DFT results

At the DFT (PBE) level, a (11-20) slab of PdHfO3 (R-3) (11.0 Å film) (remark: doubtful: the cells may differ in a second way, such as a distortion that only some of them made, so their differences needn't come from the stated change) shows an E_vac − E_VBM of 5.81 eV.
According to DFT (PBE), the (100) surface of SnP (I4mm) (5.8 Å film) has a specific surface energy of 0.62 J m⁻².
According to DFT (PBE), a (110) slab of NaS2 (sodium tetrasulfide) (I-42d) (10.3 Å film) has an electron affinity of 3.63 eV.
According to DFT-LDA, a two-dimensional crystal of beta-hafnium nitride iodide (2 layers) has a calculated Eg of 0.87 eV.
At the PET-OMat-S (machine-learned potential) level, a (0001) slab of beta-tin(IV) nitride (3.4 Å film) shows a specific surface energy of 0.79 J m⁻².
According to DFT (PBE), Cd3GeS4 (R3m) (remark: doubtful) has a DOS within ~0.4 eV of EF of 0.085 states/eV per atom.
According to HSE06@PBE, Ba2SnO4 (barium orthostannate) (I4/mmm) has a calculated minimum direct band gap of 4.277 eV.
At the DFT (PBE) level, a (010) slab of AlBN2 (Cm) (4.0 Å film) shows an E_vac − E_VBM of 4.80 eV.
According to DFT (PBE), a (110) slab of TiVSi4 (F222) (6.1 Å film) has a DOS within ~0.2 eV of EF of 0.870 states/eV per atom.
According to DFT-LDA, a two-dimensional crystal of 12R-lead(II) iodide (3 layers) has a calculated Eg of 2.18 eV. Experiment gives PbI2 (P63mc) an optical gap of 2.58 eV (nanostructure, 3 layers, 3 nm, 4 K, exciton photoluminescence peak wavelength).
At the DFT (PBEsol) level, the point defect Al_{Ge} (site 4 of 4) in SiGe7 (Cmm2) (under -1% of biaxial strain in the (110) plane, 1 in 28) shows a substitution energy of 0.31 eV.
According to RPBE+D3(BJ), the (11-20) surface of Hg2SeTe (P3m1) (6.6 Å film) (remark: doubtful: it includes the strain energy of another functional's geometry) has a specific surface energy of 0.40 J m⁻².